formula & space group & case & measured & theory & remark & volume [Å³/atom] \\
\hline
RbAgCl$_{2}$ & P4/mmm & - & - & PET-OMat-S (machine-learned potential) & - & 29.7 \\
2H-SiC & P6$_{3}$mc & +1% equibiaxial strain in (0001) & unstrained SiC (P63mc): volume 10.34 Å³/atom (diffraction) & GFN1-xTB (tight binding) & - & 11.5 \\
YAlO$_{3}$ & Imma & - & YAlO3 (P63/mmc): volume 12.34 Å³/atom (diffraction) & optB88-vdW & - & 10.3 \\
4H-Ge & - & +2% equibiaxial strain in (0001) & unstrained Ge (Fd-3m): volume 22.63 Å³/atom (298 K, diffraction) & GFN1-xTB (tight binding) & - & 25.0 \\
LiAu$_{2}$As$_{2}$ & I4/mmm & - & - & PET-OMAD-S (machine-learned potential) & - & 20.4 \\
KLaHfTiO$_{6}$ & F$\bar{4}$3m & under an applied pressure of 8 GPa & - & PET-OMAD-S (machine-learned potential) & - & 12.2 \\
Na$_{4}$SrCS & P$\bar{6}$m2 & - & - & SevenNet-l3i5 (machine-learned potential) & - & 23.2 \\
NaLaSi$_{4}$ & Pmmm & - & - & PET-MAD-S 1.6 (machine-learned potential) & - & 21.1 \\
V$_{2}$Se$_{8}$I & I422 & -0.75% [110] uniaxial strain & - & DFT-PBE & - & 27.1 \\
ordered W$_{0.5}$Mo$_{0.5}$N & P6$_{3}$/mmc & +0.75% equibiaxial strain in (0001) & - & PET-OMat-S (machine-learned potential) & - & 10.3 \\
alpha-cristobalite SiO2 & P41212 & at 6 GPa & SiO2 (P41212) at ambient pressure: volume 14.36 Å³/atom (301 K, diffraction) & Vashishta (force field) & doubtful: it relaxed to a cell whose proportions differ from the given one's by over 8% & 11.1 \\
ordered Mg$_{0.5}$Zn$_{0.5}$O & I4$_{1}$/amd & - & - & PET-OMAD-S (machine-learned potential) & - & 9.5 \\
ordered Sc$_{0.5}$Al$_{0.5}$N & P4/mmm & -0.8% equibiaxial strain in (110) & - & DFT (LDA) & - & 9.6 \\
half-Heusler ZrNiSn & F-43m & - & volume 19.04 Å³/atom (diffraction) & MACE-MPA-0+D3(BJ) (machine-learned potential) & - & 18.8 \\
antifluorite Li$_{2}$O & - & - & volume 8.19 Å³/atom (diffraction) & rigid-ion Morse (force field) & - & 8.2 \\
Sn6C5Ge & P31m & - & - & DFT (LDA) & - & 17.5 \\